DFT results

crystal; symmetry; case; lab value; theory; remark; result
InGa2PAs2; Imm2; (100) surface, 8.1 Å film; -; HSE06@PBE; -; ionization potential 5.37 eV
3R-MoS2; R3m, rhombohedral; -; a = 3.163, c = 18.37 Å (3R, single crystal), density 5.0098 g/cm³ (3R, single crystal); PBE+D3(BJ); -; "lattice constant a 3.152 Å; lattice constant c 17.96 Å; density 5.160 g/cm³; mean distance to the nearest neighbour 2.399 Å; mean spacing of the layers 5.987 Å"
LuLaS3(100); P21/m, monoclinic; 20.6-Å-thick slab; -; PBE+D3(BJ); -; electron affinity 3.54 eV
ordered In0.25Ga0.25Al0.5As0.5Sb0.5; Fmm2, orthorhombic; -; -; GW (G0W0@PBE); -; theoretical band gap 0.65 eV
wurtzite AlP; P63mc; (10-10) surface, 16.8 Å film; -; DFT (PBE); -; surface energy 0.79 J/m2
B3AlN4; P3m1; (11-20) surface, 4.0 Å film; -; SevenNet-l3i5 (machine-learned potential); -; surface energy 1.06 J/m2
ordered Cs0.5Rb0.5SbO3; Fm-3m, cubic; Ba at the Rb position (BaRb), 1 out of 4; -; DFT (PBEsol); -; density of states within about 0.4 eV of the Fermi level 0.061 states/eV per atom
ordered GaP0.2As0.8; R3m, rhombohedral; Fe at the Ga position (FeGa) (site 3 of 5), 1 out of 15; -; DFT (PBE); -; "lattice constant a 4.016 Å; lattice constant c 49.32 Å; mean distance from the doped site to its 4 nearest neighbours 2.374 Å; change in volume per atom -0.619 %"
KSrCO3F; P-6m2; (11-20) surface, 5.2 Å film; -; r2SCAN meta-GGA; -; electron affinity 1.27 eV
CdCr2Se4; I41/amd; -; -; r2SCAN meta-GGA; -; "lattice constant a 7.645 Å; lattice constant c 10.81 Å"
wurtzite InAs(10-10); -; 3.7-Å-thick slab; InAs (F-43m): surface energy 0.43 J/m² (single crystal, (110) face, indentation); PET-OMAD-S (machine-learned potential); -; surface energy 0.43 J/m2
MoTaCN; P3m1, trigonal; -; -; r2SCAN meta-GGA; -; "lattice constant a 2.925 Å; lattice constant c 17.32 Å"
Ge-III(001); -; H-capped slab of thickness 3.6 Å; -; PET-OMat-S (machine-learned potential); -; surface energy relative to the bulk and H2 molecules 0.233 J/m²
ScMg4RbAs4; P2/m, monoclinic; -; -; HSEsol; -; "theoretical widest gap near the Fermi level 1.035 eV; theoretical gap between filled and empty levels 1.035 eV"
HfTiCN; R3m, rhombohedral; neutral C on the N site (CN), 28 atoms/cell; -; r2SCAN meta-GGA; -; density of states within about 0.4 eV of the Fermi level 0.273 states/eV per atom
black As; -; 2D sheet, 2-layer; As (R-3m): work function 3.75 eV (flagged relatively uncertain, photoemission); PBEsol+D3(BJ); -; work function 4.18 eV
PbSn3SeS3; P4/mmm, tetragonal; -; -; PET-MAD-S 1.6 (machine-learned potential); -; bulk modulus 54 GPa
SnLa3; Pm-3m, cubic; -; volume 33.65 Å³/atom (diffraction); DFT (PBE); -; volume 32.2 Å³/atom
In3AlGa2S3Se3; -; sheet; -; DFT (PBE); doubtful; ionization potential 5.57 eV
ordered Ga0.2Al0.8N; Imm2, orthorhombic; -; -; r2SCAN meta-GGA; -; "theoretical widest gap near the Fermi level 3.818 eV; theoretical gap between filled and empty levels 3.818 eV"
Ag3KSe2(110); C2/m, monoclinic; 4.2-Å-thick slab; -; SCAN; doubtful: it includes the strain energy of another functional's geometry; surface energy 0.33 J/m2
ZnTe; -; film, in (10-10) orientation,, thickness ≈ 11 Å, O substituted for the outermost Te; -; DFT (PBEsol); -; ionization potential 5.06 eV
Fe2PBr; P4mm, tetragonal; 2D sheet, 2-layer; -; rev-vdW-DF2; -; "mean distance to the nearest neighbour 2.349 Å; height between the outermost atoms 9.149 Å; mean spacing of the layers 5.813 Å"
Na2Bi2S3Te; Cm; -; -; DFT-LDA; -; theoretical band gap 0.90 eV
Sb2Se2Te; R3m, rhombohedral; neutral vacant Sb site (VSb) (next to 6 Se), 35-atom cell, μi = μi(pure element); -; optB88-vdW; -; formation energy 2.09 eV
InAlS3; R3c; -; -; PET-OMat-S (machine-learned potential); -; lowest optical phonon at the zone centre (negative if imaginary) 82.68 cm⁻¹
C40 TaSi2; P6222; (0001) surface, 6.6 Å film; -; DFT (PBEsol); doubtful: it includes the strain energy of another functional's geometry; surface energy 2.65 J/m2
NiCo3Si8; I4/mmm, tetragonal; neutral interstitial Ni (Ni_i), 24-atom cell, μi = μi(pure element); -; DFT (PBE); -; formation energy 0.12 eV
Pt8Ge3Si5; Pm; neutral N interstitial, 32-atom cell, from the pure elements; -; PET-OMat-S (machine-learned potential); -; formation energy 1.86 eV
CuAu-ordered Al0.5Ga0.5As; -; -; -; MACE-MPA-0 (machine-learned potential); -; elastic Debye temperature 325.1 K
HoS; Fm-3m; -; -; DFT (PBE); -; theoretical band gap 0.00 eV
LuLa3N4; Pm-3m, cubic; -; -; PET-OMat-S+D3(BJ) (machine-learned potential); -; elastic Debye temperature 407.8 K